First-principles data

## BaPt2Be2 (I4/mmm, no. 139)
r2SCAN results
compression modulus: 70 GPa

## (01-14)-oriented ScHf3Be4Ge4 surface (P-3m1, no. 164)
PBEsol results
specific surface energy: 1.84 J/m2

## SrSeO3 (P21/m)
HSE06 results
calculated electronic band gap: 5.11 eV

## RuTeSe (P213)
HSE06 results
calculated direct gap E_g^dir: 1.50 eV
ρ: 8.70 g cm⁻³
formation energy with respect to competing phases: 13 meV/atom

## beta-ditantalum nitride
a learned potential, harmonic, on a structure that the potential relaxed and DFT didn't results
MLIP-predicted lowest ω_opt(Γ) (< 0 if imaginary): 114 cm-1
ω_max(Γ) (MLIP, no LO-TO splitting): 627 cm-1
lowest phonon frequency at cell-doubling wavevectors from a machine-learning potential (negative if imaginary): 72 cm-1
frequency of the most unstable phonon mode with a machine-learned interatomic potential (negative, or 0 if all modes are stable): 0 cm-1
maximum phonon frequency (machine-learning potential): 633 cm-1
average phonon frequency from a machine-learning interatomic potential: 301 cm-1

## Zn2SnS4 (I-4)
r2SCANh, of the electrons alone, at long wavelengths results
optical birefringence: 0.005
refractive index (RI): 2.320

## SiPS (Pnma, no. 62), temperature: 300
Boltzmann equation in PET-MAD, on a structure that the potential relaxed and DFT didn't results
MLIP-BTE ⟨κ_lat⟩ at 300 K: 17.27 W/(m K)
lattice thermal conductivity along the most conductive direction at 300 K from the Boltzmann transport equation with a machine-learned potential: 37.99 W/(m K)
lowest directional lattice thermal conductivity at 300 K from the Boltzmann transport equation with a machine-learning interatomic potential: 4.84 W/(m K)
lattice thermal conductivity anisotropy ratio κ_max/κ_min at 300 K (BTE, machine-learned potential): 7.85
mean lattice contribution to the thermal conductivity at 300 K with all elements monoisotopic (Boltzmann equation, machine-learnt potential): 17.58 W/(m K)
MLIP-BTE average phonon linewidth normalized by frequency at 300 K: 0.55 %

## ScTiCuAl4Si (Pmm2, no. 25), spin-orbit: if heavy
phonons alone in r2SCAN, at 300 K results
intrinsic (phonon-limited) resistivity ρ_e-ph at T = 300 K (r²SCAN plus SOC correction, if any): 10.65 μΩ cm
electron MFP at 300 K (r²SCAN, incl. SOC correction if any): 15.6 nm

## KVO2 (R-3m, no. 166), temperature: 300
Boltzmann equation in PET-OMat, on a structure that the potential relaxed and DFT didn't results
MLIP-BTE ⟨κ_lat⟩ at 300 K: 6.15 W/(m K)
lattice thermal conductivity along the most conductive direction at 300 K from the Boltzmann transport equation with a machine-learned potential: 6.66 W/(m K)
lowest directional lattice thermal conductivity at 300 K from the Boltzmann transport equation with a machine-learning interatomic potential: 5.13 W/(m K)
lattice thermal conductivity anisotropy ratio κ_max/κ_min at 300 K (BTE, machine-learned potential): 1.30
mean lattice contribution to the thermal conductivity at 300 K with all elements monoisotopic (Boltzmann equation, machine-learnt potential): 6.18 W/(m K)
MLIP-BTE average phonon linewidth normalized by frequency at 300 K: 3.63 %

## (10-14)-oriented calcite-type scandium borate surface (R-3c, no. 167)
r2SCAN results
specific surface energy: 0.96 J/m2

## Lu2PdC3 (P4/nmm, no. 129)
r2SCAN, with a core hole results
site-averaged palladium 3d5/2 XPS binding energy calculated with a core hole: 336.57 eV
range of Pd 3d5/2 core-level binding energies across sites: 0.00 eV

## CaPbSe2 (R-3m, no. 166)
HSE06 with spin-orbit coupling where it matters, averaged at 300 K results
⟨m_h*⟩ (HSE06): 0.29 m0

## Na2WOF6 (Cm), (110) surface
r2SCAN+U+rVV10 results
specific surface energy: 0.29 J/m2

## RaHg (Cmcm, no. 63)
r2SCAN results
E_form: -0.49 eV/atom

## PbBe15O16 (P3, no. 143)
r2SCAN results
ρ: 3.93 g cm⁻³
formation energy with respect to competing phases: 88 meV/atom
atomisation energy per atom: 6.07 eV/atom

## HoNb3O6 (P6_322, no. 182)
r2SCAN results
remark: 4f moments left out
magnetic moment: 0.00 μB per atom

## ScMnCo4Al2 (P4/mmm, no. 123)
r2SCAN results
highest magnetic moment on any atom: 3.20 μ_B
J_s: 0.00 T
spin polarization ratio at the Fermi energy (absolute value): 0.00 %
energetic preference for ferromagnetism over the lowest-lying alternative ordering: -15.5 meV per magnetic atom

## Mg3GaN (Pm-3m), (221) surface
PBEsol results
E_vac − E_F: 3.63 eV

## beta-cristobalite-type germanium dioxide (I-42d, no. 122), temperature: 300
r2SCAN results
lattice thermal conductivity along the c axis at 300 K (BTE, r2SCAN): 8.09 W/(m K)
experiment: GeO2 (P42/mnm): thermal conductivity = 52.9 W/(m K) (film, 1100 nm, along c, 300 K, time-domain thermoreflectance)

## PbGa2O4 (Pnma, no. 62)
PBEsol results
E_form: -1.64 eV/atom

## MgNb4O10 (P1, no. 1)
r2SCAN results
magnetic moment: 0.00 μB per atom

## Mg2TiH6 (P-3m1)
r2SCAN results
volume: 8.8 A^3/atom

## ScZr4Os5 (C2/m, no. 12)
r2SCAN results
compression modulus: 212 GPa

## Cu2ZnTi2Ta2O12 (P1, no. 1)
r2SCAN+U results
magnetic moment: 0.00 μB per atom

## Tl2Ag2HgZn3As4Se12 (C2, no. 5)
r2SCAN results
magnetic moment: 0.00 μB per atom

## MgGa2Se2S2 (R-3m, no. 166)
r2SCAN+rVV10 results
magnetic moment: 0.00 μB per atom

## Cu2CdGeTe2S2 (C2, no. 5)
r2SCAN results
magnetic moment: 0.00 μB per atom

## (001)-oriented tungsten diboride surface (Pmmn, no. 59)
r2SCAN results
specific surface energy: 3.18 J/m2

## Ti2Nb5B (Cmcm, no. 63)
r2SCAN results
highest magnetic moment on any atom: 0.56 μ_B
J_s: 0.00 T
spin polarization ratio at the Fermi energy (absolute value): 0.00 %
energetic preference for ferromagnetism over the lowest-lying alternative ordering: -8 meV per magnetic atom

## Cu2V2O7 (Pnma)
r2SCAN+U results
compression modulus: 55 GPa
experiment: Cu2V2O7 (C2/c): bulk modulus = 53.9 GPa (single crystal, single-crystal X-ray diffraction in helium)

## magnesium thioaluminate (I-4, no. 82), wavelength: 248, thickness: 2000, diameter: 50, bias: 3, gap: HSE06, bands: semilocal
AMSET (on r2SCAN's bands) results
μ_e in the photodiode: 82.0 cm2/V·s
photodiode hole mobility μ_h: 2.2 cm2/V·s

## lanthanum heptatantalate (Pm, no. 6)
HSE06 results
volume: 13.5 A^3/atom